With HSE03, we obtain for cubic TiSnBa$_2$O$_6$ (No. 225) a theoretical widest band gap in the vicinity of the Fermi level of 4.109 eV and a theoretical electronic gap between occupied and empty levels of 4.109 eV. Calculations on rhombohedral ordered Mg$_{0.4}$Zn$_{0.6}$Se$_{0.8}$Te$_{0.2}$ (No. 160) with DFT (r2SCAN) yield a theoretical widest band gap in the vicinity of the Fermi level of 1.126 eV and a theoretical electronic gap between occupied and empty levels of 1.126 eV. With hybrid DFT (HSE06), we obtain for Ag substituting for W in wolframite-type WMgO$_4$ (1 in 4) a theoretical widest band gap in the vicinity of the Fermi level of 1.912 eV, a theoretical electronic gap between occupied and empty levels of 1.806 eV, a net spin magnetic moment per cell of 1 Bohr magnetons and a largest on-site spin moment of 0.667 Bohr magnetons. In the lab, undoped WMgO4 (P2/c) shows a band gap of 4.95 eV (77 K, excitation threshold of thermally stimulated luminescence). With OFR2, we obtain for Cr substituting for Cu in delafossite GaCuO$_2$ (14.3% Cr) (remark: doubtful) a theoretical widest band gap in the vicinity of the Fermi level of 0.292 eV. Experiment gives undoped GaCuO2 (R-3m) a band gap of 2.55 eV (powder, optical absorption). Calculations on Te substituting for vanadium in monoclinic VLuO$_4$ (No. 15) (1 in 4) with DFT-PBEsol yield a theoretical widest band gap in the vicinity of the Fermi level of 1.456 eV and a theoretical electronic gap between occupied and empty levels of 0.190 eV. Experiment gives undoped VLuO4 (I41/amd) a band gap of 3.8 eV (single crystal). With r2SCAN+D4, we obtain for Zn substituting for B (site 2 of 5) in rhombohedral Al$_2$B$_5$N$_7$ (No. 160) (5% Zn) a theoretical widest band gap in the vicinity of the Fermi level of 2.787 eV and a theoretical electronic gap between occupied and empty levels of 0.000 eV. With HSE12s, we obtain for trigonal Mo$_2$ZrO$_8$ (No. 164) a theoretical widest band gap in the vicinity of the Fermi level of 4.865 eV and a theoretical electronic gap between occupied and empty levels of 4.865 eV. Calculations on monoclinic ordered In$_{0.125}$Ga$_{0.875}$P$_{0.625}$As$_{0.375}$ (No. 8) with hybrid DFT (HSE06) yield a theoretical widest band gap in the vicinity of the Fermi level of 1.950 eV and a theoretical electronic gap between occupied and empty levels of 1.950 eV. Calculations on Pb substituting for Bi in rhombohedral BiLi$_2$RbCl$_6$ (No. 148) (1 in 4) with SCAN+rVV10 yield a theoretical widest band gap in the vicinity of the Fermi level of 3.162 eV and a theoretical electronic gap between occupied and empty levels of 0.363 eV. With DD-RSH-CAM, we obtain for a neutral vacancy on the Te sublattice in monoclinic ZrLi$_2$Rb$_2$Te$_4$ (No. 5) (36-atom cell) (remark: doubtful) a theoretical widest band gap in the vicinity of the Fermi level of 1.973 eV. Calculations on orthorhombic ordered Sc$_{0.25}$Ga$_{0.25}$Al$_{0.5}$N (No. 65) with TPSS yield a theoretical widest band gap in the vicinity of the Fermi level of 2.185 eV and a theoretical electronic gap between occupied and empty levels of 2.185 eV. With LDA+U, we obtain for trigonal HgTe (No. 154) a theoretical widest band gap in the vicinity of the Fermi level of 0.776 eV and a theoretical electronic gap between occupied and empty levels of 0.776 eV. In the lab, HgTe (zincblende, F-43m) shows a band gap of 0.0 eV (298 K, zero-gap, direct).